DFT results

Ru2Ni (P4/nmm) was studied in MACE-MPA-0 (machine-learned potential), where its B_0 equals 273 GPa. Sn3TiS3Se5 (No. 156) was studied in MACE-MPA-0+D3(BJ) (machine-learned potential) (remark: without LO-TO splitting), where its highest phonon wavenumber at q = 0 (without LO–TO splitting) equals 319 cm-1. Within DFT-LDA, Sc2Ge2Te5 (No. 164) (biaxial ε_∥ = -3%, (0001) plane) is found to have a lowest zone-center optical phonon frequency (negative if imaginary) of 39.79 cm-1. GaScGeSiO7 (No. 1) (biaxial ε_∥ = -3%, (001) plane) was studied in DFT-LDA, where its calculated energy gap equals 4.0 eV. Within DFT (PBE), Au9FeSc4Si7 (No. 174) is found to have a ΔH_f of -0.3 eV per atom. Within SevenNet-0+D3(BJ) (machine-learned potential), AlGaCu2O4 (No. 12) is found to have a B_0 of 170 GPa. Within rSCAN, Li5TaO5 (C2/m) (remark: doubtful) is found to have a hole conductivity effective mass (directional harmonic mean) of 1.832 m_e. Pd2Pt4GeSi2 (No. 71) was studied in DFT (PBEsol), where its near-Fermi-level density of states (DOS, window half-width ≈ 0.2 eV) equals 0.283 states/eV per atom. Ti2YLaO6 (No. 123) was studied in DFT-LDA, where its calculated energy gap equals 0.0 eV. Within non-SCC DFTB (tight binding), w-BN (+1.5% biaxial strain parallel to (0001), zero out-of-plane strain) is found to have a lowest zone-center optical phonon frequency (negative if imaginary) of 457.4 cm-1. BiCuNH (No. 160) was studied in vdW-DF, where its calculated energy gap equals 0.3 eV. Within DFT (PBEsol), CoNi5Si2Ge (No. 38) (constrained to the Pd5CoSi2Ge lattice) is found to have an avg. NN distance r_NN of 2.377 Å and an average distance from the Ni site to its first coordination shell of 2.693 Å. Si2GeN4 (No. 11) (strained +2.4% in shear between [100] and [010]) was studied in WC, where its calculated direct band gap equals 3.635 eV. Within PBEsol+D3(BJ), HgCl (No. 139) (biaxial ε_∥ = -2%, (100) plane) is found to have a calculated energy gap of 2.3 eV. When unstrained HgCl (I4/mmm) is measured, the band gap is 3.5 eV. Li2ZrF6 (P-31m) (+0.5% biaxial strain in the (0001) plane) was studied in DFT (PBEsol), where its cell length a equals 4.998 Å, its c-axis length equals 4.620 Å, its theoretical density equals 3.640 g/cm^3, its avg. NN distance r_NN equals 2.020 Å, its shortest F–X distance (X in the first shell) equals 2.019 Å and its largest F–ligand distance in the first coordination shell equals 2.024 Å. In experiments on unstrained Li2ZrF6 (hexagonal, P-31m), a = 4.973, c = 4.658 Å. Within DFT (PBEsol), MnB (No. 63) is found to have a total magnetic moment per atom of 0.9 μ_B/atom. When it is measured, the saturation moment per atom is 0.77 μB (10 K, vibrating-sample magnetometry).